Simulation summary

Within optB88-vdW, C3Nb4TaV (Cm) is found to have a DOS within ~0.2 eV of E_F of 0.429 states/eV per atom. Cu3Au-type Cu3Pd (+1% uniaxial deformation along [001]) was studied in vdW-DF, where its DOS within ~0.2 eV of E_F equals 0.353 states/eV per atom and its average Fermi velocity equals 7.491 10⁵ m/s. Y3NiAl3Ge2 (P-62m) was studied in r²SCAN, where its DOS within ~0.2 eV of E_F equals 0.466 states/eV per atom. CuMo8 (I4/mmm) (+1.5% [110] uniaxial strain, lateral dimensions fixed) was studied in LDA, where its DOS within ~0.2 eV of E_F equals 0.803 states/eV per atom. AlB2-type Si2Y was studied in rSCAN, where its DOS within ~0.2 eV of E_F equals 0.544 states/eV per atom and its average Fermi velocity equals 7.542 10⁵ m/s. Ag2TlSe2 (I4/mmm) was studied in GGA-PBEsol, where its DOS within ~0.2 eV of E_F equals 0.673 states/eV per atom. Cr3Si-type AlMo3 (+2% uniaxial deformation along [111]) was studied in HSE06, where its DOS within ~0.2 eV of E_F equals 0.364 states/eV per atom. Within LDA, AsAu2Ba2BiPt2Sb2 (Pm) is found to have a DOS within ~0.2 eV of E_F of 0.341 states/eV per atom. hcp Ni (P63/mmc) (+3% uniaxial strain along [0001], other dimensions held) was studied in r2SCAN-L, where its DOS within ~0.2 eV of E_F equals 1.686 states/eV per atom, its average Fermi velocity equals 2.493 10⁵ m/s, its spin polarisation of the electronic states near the Fermi level equals -80.65 %, its highest spin magnetic moment among all atomic sites equals 0.681 μB, its strain energy per atom equals 10.29 meV per atom and its tension-positive uniaxial stress equals 9.351 GPa. In experiments on unstrained Ni (Fm-3m), the ordered moment is 0.6 μB (for Ni, reduced to saturation at 0 K). Within r2SCAN-L, CdCu4Ti (F-43m) (lattice parameters set to ZrCu4Cd values) is found to have a DOS within ~0.2 eV of E_F of 0.441 states/eV per atom. CuIn4Ni5 (P4/mmm) was studied in revTPSS, where its DOS within ~0.2 eV of E_F equals 0.492 states/eV per atom. Within rev-vdW-DF2, ordered Ge1.5Si1.5C2 (R3m) (under an applied pressure of 2 GPa) is found to have a DOS within ~0.2 eV of E_F of 0.215 states/eV per atom. Au3W (Pmmn) (+0.75% uniaxial deformation along [010]) was studied in r²SCAN, where its DOS within ~0.2 eV of E_F equals 1.032 states/eV per atom, its strain energy per atom equals 0.310 meV per atom and its tension-positive uniaxial stress equals 0.781 GPa. AgCoNiRh (Cmm2) (lattice parameters set to RuRhNiAg values) was studied in r²SCAN, where its DOS within ~0.2 eV of E_F equals 1.002 states/eV per atom, its average Fermi velocity equals 3.250 10⁵ m/s, its spin polarisation of the electronic states near the Fermi level equals -64.98 % and its highest spin magnetic moment among all atomic sites equals 2.053 μB. BaGeLi4Si2 (P4/mmm) was studied in GGA-PBEsol, where its DOS within ~0.2 eV of E_F equals 0.522 states/eV per atom, its G_H equals 16.02 GPa, its polycrystalline Young's modulus (Hill) equals 40.93 GPa, its elastic stiffness c11 equals 57.66 GPa, its elastic stiffness c12 equals 24.28 GPa and its elastic stiffness c13 equals 18.61 GPa. Within optPBE-vdW, CaH6Rh (R-3m) is found to have a DOS within ~0.2 eV of E_F of 0.175 states/eV per atom. L10 NiPt (P4/mmm) was studied in r2SCAN-L, where its DOS within ~0.2 eV of E_F equals 1.177 states/eV per atom, its average Fermi velocity equals 3.645 10⁵ m/s, its spin polarisation of the electronic states near the Fermi level equals -58.43 % and its highest spin magnetic moment among all atomic sites equals 0.777 μB. In experiments on Ni0.5Pt0.5 (alloy, Fm-3m), the ordered moment is 0.28 μB (for Ni, magnetic diffuse neutron scattering). N3W2Zr2 (C2/m) (+1.6% [100] uniaxial strain, lateral dimensions fixed) was studied in r2SCAN+SOC, where its DOS within ~0.2 eV of E_F equals 0.246 states/eV per atom. Al2As3In2P (Cmmm) (under an applied pressure of 4 GPa) was studied in HSE06, where its DOS within ~0.2 eV of E_F equals 0.363 states/eV per atom. GeV5 (P-62m) was studied in HISS, where its DOS within ~0.2 eV of E_F equals 0.833 states/eV per atom. Within vdW-DF2, MgIr2Ga2 (P4/mbm) is found to have a DOS within ~0.2 eV of E_F of 0.251 states/eV per atom. Within GGA-PBEsol, CuInSn2O6 (R3) (+2% uniaxial strain along [11-20], other dimensions held) (remark: doubtful: the average over energy may be far from the value at the Fermi level itself, and can even change the other way) is found to have a DOS within ~0.2 eV of E_F of 0.689 states/eV per atom. MoPt5Cu4 (P4/mmm) (-2% biaxial strain in the (001) plane) was studied in r²SCAN, where its DOS within ~0.2 eV of E_F equals 0.685 states/eV per atom, its strain energy per atom equals 9.229 meV per atom and its average in-plane stress (tensile positive) equals -5.434 GPa. Within HSE06, Au2Mo3V (P1) is found to have a DOS within ~0.2 eV of E_F of 0.499 states/eV per atom. Pt5Si (P-62m) was studied in vdW-DF-C09, where its DOS within ~0.2 eV of E_F equals 0.889 states/eV per atom. Mn8O (Fm-3m) was studied in r²SCAN (remark: doubtful: the cell isn't fully relaxed), where its DOS within ~0.2 eV of E_F equals 0.864 states/eV per atom, its spin polarisation of the electronic states near the Fermi level equals -61.34 % and its highest spin magnetic moment among all atomic sites equals 3.865 μB. In2Lu (P6/mmm) was studied in mBEEF, where its DOS within ~0.2 eV of E_F equals 0.380 states/eV per atom and its average Fermi velocity equals 6.542 10⁵ m/s. Within vdW-DF-C09, BCIn2Ni2Rh4 (I4/mmm) is found to have a DOS within ~0.2 eV of E_F of 0.476 states/eV per atom. Within AM05, FeB-type BMn is found to have a DOS within ~0.2 eV of E_F of 0.611 states/eV per atom, a spin polarisation of the electronic states near the Fermi level of 32.09 % and a highest spin magnetic moment among all atomic sites of 1.782 μB. Within r²SCAN, Ba3Ge2Pb2Zn2 (Cm) is found to have a DOS within ~0.2 eV of E_F of 0.203 states/eV per atom. Ir3Si2 (P-3m1) (-2% isotropic strain within the (0001) plane) was studied in LDA, where its DOS within ~0.2 eV of E_F equals 0.204 states/eV per atom, its strain energy per atom equals 12.97 meV per atom and its average in-plane stress (tensile positive) equals -7.069 GPa. Within WC, Cu2NiSn (P4/mmm) (-4.5% uniaxial deformation along [110]) is found to have a DOS within ~0.2 eV of E_F of 0.411 states/eV per atom, an average Fermi velocity of 7.421 10⁵ m/s, a strain energy per atom of 18.54 meV per atom and a tension-positive uniaxial stress of -11.04 GPa.